crystal & space group & case & functional & V/N [Å^3/atom] & observed \\
\hline
Cu3ScSe3 & R-3 & - & r2SCAN+rVV10 & 18.2 & - \\
InGeSe3 & R-3 & - & vdW-DF3-opt2 & 25.5 & - \\
Sb₂Te₂S & R-3m, no. 166 & - & r2SCAN+rVV10 & 30.1 & - \\
TmAgW₂O₈ & P2/c, no. 13 & - & HSE06 hybrid DFT & 12.8 & - \\
Hg2CdZnS4 & I-42m & - & HSE06+D3 & 23.2 & - \\
Rb₂PdS₈ & I4₁/acd, no. 142 & - & r2SCAN+rVV10 & 26.6 & - \\
pyrochlore Lu₂Ge₂O₇ & - & - & HSE06 hybrid DFT & 10.8 & Lu2Ge2O7 (P41212): volume 12.57 Å³/atom (diffraction) \\
MnGe₂Se₄ & C2/m, no. 12 & - & r2SCAN+U+rVV10 & 26.0 & - \\
Zr2Cu & I4/mcm & - & r2SCAN meta-GGA & 19.0 & Zr2Cu (I4/mmm): volume 19.33 Å³/atom (diffraction) \\
Fe₇Ti₃O₁₅ & P-1, no. 2 & - & r2SCAN+U & 10.4 & - \\
GaAlSb₂ & I-42d, no. 122 & - & r2SCAN+rVV10 & 28.8 & - \\
Ba₂₄MnVW₆O₄₈ & Fm-3m, no. 225 & spin polarization neglected & HSE06 hybrid DFT & 17.0 & - \\
GeSi₂S₆ & I-42d, no. 122 & - & r2SCAN+rVV10 & 22.2 & - \\
GdSnSbO₆ & P312, no. 149 & - & r2SCAN meta-GGA & 13.4 & - \\
hcp Lu & - & spin polarization neglected & r2SCAN meta-GGA & 29.0 & Lu (P63/mmc): volume 29.50 Å³/atom (diffraction) \\
Y4BeBr5 & C2/m & - & r2SCAN meta-GGA & 28.6 & - \\
Sc₄CN & C2/m, no. 12 & - & revTPSS & 16.6 & - \\
albite (NaAlSi₃O₈) & - & - & r2SCAN meta-GGA & 12.7 & volume 12.69 Å³/atom (13 K, diffraction) \\
Sr₇Cu₈FeO₁₆ & Fmm2, no. 42 & - & r2SCAN+U & 13.0 & - \\
Sb₂S & P-3m1, no. 164 & - & r2SCAN+D4 & 27.6 & - \\
Ti3NbC4 & Cmmm & - & r2SCAN meta-GGA & 10.4 & - \\
BaAgTe₂ & P4/nmm, no. 129 & - & r2SCAN meta-GGA & 32.0 & - \\
AgBiS₂ & R-3m, no. 166 & - & optB86b-vdW & 22.0 & AgBiS2 (P-3m1): volume 22.79 Å³/atom (diffraction) \\
Rb₂CrF₈ & Pnma, no. 62 & - & r2SCAN+rVV10 & 14.3 & - \\
Hf₇Ti(CN₂)₄N₈ & P3m1, no. 156 & - & r2SCANh & 12.1 & - \\
ZnC2O4·2H2O & C2/c & - & r2SCAN+rVV10 & 8.9 & volume 9.58 Å³/atom (293 K, diffraction) \\
Ba₃FeNb₂O₉ & P-3m1, no. 164 & - & r2SCAN meta-GGA & 13.7 & - \\
Ag16Al15SbSe8S24 & P1 & - & HSE06 hybrid DFT & 22.5 & - \\
Na₄CuTeO₆ & P2/c, no. 13 & - & r2SCAN meta-GGA & 11.7 & - \\
BaAlBO₄ & P2₁/c, no. 14 & - & r2SCAN meta-GGA & 14.7 & - \\
Hf₂BN & Cmcm, no. 63 & - & r2SCAN+rVV10 & 12.2 & - \\
changchengite (BiIrS) & - & - & r2SCAN+rVV10 & 19.5 & - \\